DFT results

Compound & Space group & Case & measured & Functional & Result \\
\hline
NbWMo2C2Si2 & P3m1 & 1 + 1 superlattice & - & PET-OMat-S (machine-learned potential) & elastic tensor component C44 168.7 GPa; ν_VRH 0.291; polycrystalline longitudinal elastic wave velocity vl 6.662 km/s; polycrystalline transverse sound velocity 3.619 km/s; ΘD (elastic) 512.1 K \\
rhombohedral Sb & - & - & density = 6.6 g/cm³ (293 K), a = 4.308 Å (rhombohedral, hexagonal axes) & PBE & density 6.343 g cm⁻³; average nearest-neighbour interatomic distance 2.950 Å; a-axis length 4.375 Å; c-axis lattice parameter 11.54 Å; mean Sb–neighbor distance (3 nearest neighbors) 2.950 Å \\
trigonal Mo2TiHfCN3 & P3m1 & superlattice, 1/1 stacking & - & MACE-MPA-0 (machine-learned potential) & elastic tensor component C44 64.70 GPa; frequency of the highest optical mode at Γ in the computed cell 567.1 cm-1; ν_VRH 0.342; polycrystalline longitudinal elastic wave velocity vl 6.960 km/s; polycrystalline transverse sound velocity 3.414 km/s; ΘD (elastic) 518.7 K \\
tetragonal LiRbS & P4/nmm & - & volume = 23.67 Å³/atom (diffraction) & r2SCAN & atomic volume 23.5 Å^3/atom \\
B2CTe & - & sheet & - & r2SCAN & electronic density of states near the Fermi level (within about 0.2 eV) 0.371 states/eV per atom \\
orthorhombic Ni2GeSi & Pmm2 & - & - & PBE & electronic density of states near the Fermi level (within about 0.4 eV) 0.320 states/eV per atom \\
tetragonal IrRe3 & I4/mmm & - & - & SCAN & electronic density of states near the Fermi level (within about 0.4 eV) 0.704 states/eV per atom \\
Ag3Au3InSn & P3m1 & 2 + 2 superlattice & - & r2SCAN & ΔHf -0.06 eV/atom \\